Simulation summary

RbLuO2 (space group R-3m) | r²SCAN, of the electrons alone | index of refraction 1.880 | birefringence 0.102
tetragonal Be$_4$CdTe$_5$ (space group No. 82) | r²SCAN, of the electrons alone, at long wavelengths | index of refraction 2.667 | birefringence 0.014
K35F39 (space group P2/m) | r²SCAN, of the electrons alone, at long wavelengths | index of refraction 1.401 | birefringence 0.099
BiB2AsO6 (space group P21) | HSE06, of the electrons alone, at long wavelengths | index of refraction 1.470 | birefringence 0.010
cubic Cs$_2$MgRuC$_6$N$_6$ (space group No. 225) | r²SCAN, of the electrons alone | index of refraction 1.687 | birefringence 0.000
hexagonal Cu$_3$Na$_2$KTe$_3$ (space group No. 187) | r²SCAN, of the electrons alone, at long wavelengths | index of refraction 2.684 | birefringence 0.753
monoclinic SnP$_4$F$_2$ (space group No. 6) | r²SCAN, of the electrons alone, at long wavelengths | index of refraction 2.929 | birefringence 1.213
orthorhombic HoO$_2$H (space group No. 31) | PBEsol, of the electrons alone, at long wavelengths | index of refraction 1.977 | birefringence 0.052
trigonal Cu$_3$CsSe$_2$ (space group No. 164) | r²SCAN, of the electrons alone, at long wavelengths | index of refraction 2.247 | birefringence 0.448
monoclinic AlCoSb$_2$Se$_6$ (space group No. 11) | r²SCAN, of the electrons alone, at long wavelengths | index of refraction 3.821 | birefringence 0.344
TlSe-type InTlSe$_2$ | r²SCAN, of the electrons alone, at long wavelengths | index of refraction 2.905 | birefringence 0.151 [expt.: refractive index 2.99 (at 1150 nm, in the basal plane, Sellmeier fit to earlier ellipsometry data)]
orthorhombic Hf$_2$SrRaO$_6$ (space group No. 51) | r²SCAN, of the electrons alone, at long wavelengths | index of refraction 2.061 | birefringence 0.009
alpha-PbCsI$_3$ (space group No. 221) | r²SCAN, of the electrons alone, at long wavelengths | index of refraction 2.322 | birefringence 0.000 [expt.: PbCsI3 (phase not stated): refractive index 2.46 (at 435 nm)]
orthorhombic GaLu$_3$O$_6$ (space group No. 36) | LDA, of the electrons alone, at long wavelengths | index of refraction 2.083 | birefringence 0.046
CsCdCl3 (space group P4/mmm) | r²SCAN, of the electrons alone, at long wavelengths | index of refraction 1.779 | birefringence 0.038 [expt.: CsCdCl3 (P63/mmc): refractive index 1.737 (at 589 nm, in the basal plane, grain immersion in white light)]
orthorhombic Al$_2$VO$_6$H$_3$ (space group No. 19) | PBEsol+U, of the electrons alone, at long wavelengths | index of refraction 1.973 | birefringence 0.049